Crystal  Symmetry  Functional  Result  measured
GaGe$_{2}$Bi  I$\bar{4}$2d  DFT-r2SCAN  unit cell dimension a 6.020 Å; cell length c 12.13 Å; density 6.404 g/cm^3; average nearest-neighbor distance ⟨d$_{NN}$⟩ 2.550 Å; shortest interatomic distance d$_{min}$ 2.478 Å  -
magnesium tetraboride  Pnma  DFT-r2SCAN  unit cell dimension a 5.480 Å; unit-cell parameter b 4.380 Å; cell length c 7.402 Å  a = 5.464, b = 4.428, c = 7.472 Å (diffraction, on the paper's own axes)
In4N2PSb  Cm  DFT-PBEsol  unit cell dimension a 6.669 Å; unit-cell parameter b 3.867 Å; cell length c 13.67 Å; density 6.112 g/cm^3; average nearest-neighbor distance ⟨d$_{NN}$⟩ 2.332 Å; mean bond length at the Sb site for 4-fold coordination 2.795 Å  -
zirconium digermanide  P6$_{2}$22  DFT-r2SCAN  unit cell dimension a 5.146 Å; cell length c 7.093 Å; density 7.243 g/cm^3; average nearest-neighbor distance ⟨d$_{NN}$⟩ 2.785 Å; mean bond length at the Zr site for 10-fold coordination 2.902 Å  -